DFT results

With DFT (PBE), we obtain for CaO₆V₂ in C2/m a lowest optical phonon at the zone centre (negative if imaginary) of 76.39 cm⁻¹, a mean electronic relative permittivity of 3.772 and a long-wavelength refractive index (mean over directions) of 1.942.

Calculations on F₈KMg₂Sc in Cm with PET-MAD-S 1.6 (machine-learned potential) yield a lowest optical phonon at the zone centre (negative if imaginary) of -100.1 cm⁻¹.

With r2SCAN+rVV10, we obtain for AsB in P6₃/mmc a lowest optical phonon at the zone centre (negative if imaginary) of 27.63 cm⁻¹.

Calculations on AlB₃P₄ in P-43m with PET-OMat-S (machine-learned potential) yield a lowest optical phonon at the zone centre (negative if imaginary) of 213.9 cm⁻¹.

With DFT (PBEsol), we obtain for GeN₂Zn in R3m (at 10 GPa) a lowest optical phonon at the zone centre (negative if imaginary) of 112.7 cm⁻¹.

Calculations on Cu₂PbTe₄Zr in Pm with PET-OMat-S (machine-learned potential) yield a lowest optical phonon at the zone centre (negative if imaginary) of 38.34 cm⁻¹.

With MACE-MPA-0 (machine-learned potential), we obtain for Li₃Pd in Pm-3m a lowest optical phonon at the zone centre (negative if imaginary) of 183.2 cm⁻¹.

With PET-OMat-S (machine-learned potential), we obtain for CuPd₂Sn in P-6m2 a lowest optical phonon at the zone centre (negative if imaginary) of 128.1 cm⁻¹.

Calculations on β-Ge₃N₄ in P6₃/m (-1.5% biaxial strain in the (0001) plane) with DFT (PBEsol) yield a lowest optical phonon at the zone centre (negative if imaginary) of 104.0 cm⁻¹ and a mean electronic relative permittivity of 5.114.

Calculations on PbGeSi14 in P-4m2 with PET-OMat-S (machine-learned potential) yield a lowest optical phonon at the zone centre (negative if imaginary) of 71.48 cm⁻¹.

Calculations on matlockite (PbFCl) in P4/nmm with DFT (PBEsol) yield a lowest optical phonon at the zone centre (negative if imaginary) of 43.63 cm⁻¹.

With Tersoff (force field), we obtain for wurtzite GeSi in P6₃mc (+2.4% biaxial strain in the (11-20) plane, other dimensions held) a lowest optical phonon at the zone centre (negative if imaginary) of 126.2 cm⁻¹.

Calculations on Al₂As₃Ga in I-4m2 (+2% uniaxial strain along [001], other dimensions held) with DFT (PBEsol) yield a lowest optical phonon at the zone centre (negative if imaginary) of 78.97 cm⁻¹.

Calculations on AuNi₃ in Pmmm with PET-OMat-S (machine-learned potential) yield a lowest optical phonon at the zone centre (negative if imaginary) of 108.6 cm⁻¹.

Calculations on 1T-PdTe₂ (+3.6% biaxial strain in the (0001) plane) with DFT (PBEsol) yield a lowest optical phonon at the zone centre (negative if imaginary) of 63.55 cm⁻¹.

In the lab, PbZr0.5Ti0.5O3 (alloy, P4mm) shows a refractive index of 2.54 (film, ellipsometry at 633 nm). In the lab, PbZr0.5Ti0.5O3 (perovskite, P4mm) shows an electronic permittivity of 5.64 (film, spectroscopic ellipsometry). With DFT (PBEsol), we obtain for Pb2ZrTiO6 in P4mm a lowest optical phonon at the zone centre (negative if imaginary) of 40.69 cm⁻¹, a mean electronic relative permittivity of 6.536, a long-wavelength refractive index (mean over directions) of 2.557 and a birefringence (extraordinary less ordinary index) of -0.085.

With PBE+rVV10L, we obtain for C in R-3m a lowest optical phonon at the zone centre (negative if imaginary) of 10.29 cm⁻¹.

With DFT (LDA), we obtain for Al2NP in P3m1 (+6.75% shear strain between [0001] and [1-100]) a lowest optical phonon at the zone centre (negative if imaginary) of 146.6 cm⁻¹.

With SevenNet-l3i5 (machine-learned potential), we obtain for Ba3LaSi8 in Cmmm a lowest optical phonon at the zone centre (negative if imaginary) of 51.99 cm⁻¹.

Calculations on FeSi-type RuSi in P213 with MACE-MPA-0 (machine-learned potential) yield a lowest optical phonon at the zone centre (negative if imaginary) of 120.2 cm⁻¹.

With PET-OMAD-S (machine-learned potential), we obtain for Li2Mg3As2S in P4/mmm a lowest optical phonon at the zone centre (negative if imaginary) of 78.88 cm⁻¹.

With DFT (r2SCAN), we obtain for H₂KNaS₂ in Pm (-1% biaxial strain in the (001) plane) a lowest optical phonon at the zone centre (negative if imaginary) of 58.29 cm⁻¹, a mean electronic relative permittivity of 2.904 and a long-wavelength refractive index (mean over directions) of 1.704.

Calculations on CdMgSe₄Zn₂ in Pm with PET-MAD-S 1.6+D3(BJ) (machine-learned potential) yield a lowest optical phonon at the zone centre (negative if imaginary) of 46.93 cm⁻¹.

Calculations on Ag₂GeNiTe₄ in I-42m with PET-OMat-S (machine-learned potential) yield a lowest optical phonon at the zone centre (negative if imaginary) of -63.28 cm⁻¹.

Calculations on zinc-blende HgSe in F-43m (+2.4% biaxial strain in the (111) plane, other dimensions held) with DFT (r2SCAN) yield a lowest optical phonon at the zone centre (negative if imaginary) of 99.41 cm⁻¹.

With DFT (PBE), we obtain for InN₂Sc in R-3m a lowest optical phonon at the zone centre (negative if imaginary) of 125.9 cm⁻¹.

Calculations on GeN₈Si₅ in I-4 (+4.5% biaxial strain in the (100) plane, other dimensions held) with DFT (r2SCAN) yield a lowest optical phonon at the zone centre (negative if imaginary) of 228.8 cm⁻¹, a mean electronic relative permittivity of 4.759 and a long-wavelength refractive index (mean over directions) of 2.182.

With MACE-MPA-0+D3(BJ) (machine-learned potential), we obtain for BaHfMgO₆Ti in F-43m a lowest optical phonon at the zone centre (negative if imaginary) of -253.3 cm⁻¹.

Calculations on MoW in Cmmm (+0.8% biaxial strain in the (100) plane) with DFT (PBEsol) yield a lowest optical phonon at the zone centre (negative if imaginary) of 143.4 cm⁻¹.

Calculations on In₃P₂Sb in I-4m2 (-0.5% biaxial strain in the (110) plane) with DFT (PBE) yield a lowest optical phonon at the zone centre (negative if imaginary) of 41.67 cm⁻¹.

Calculations on CMg₂Na₂Se in Pmm2 with PET-OMAD-S (machine-learned potential) yield a lowest optical phonon at the zone centre (negative if imaginary) of -84.21 cm⁻¹.

With optB88-vdW, we obtain for GaN in P-6m2 a lowest optical phonon at the zone centre (negative if imaginary) of -83.28 cm⁻¹.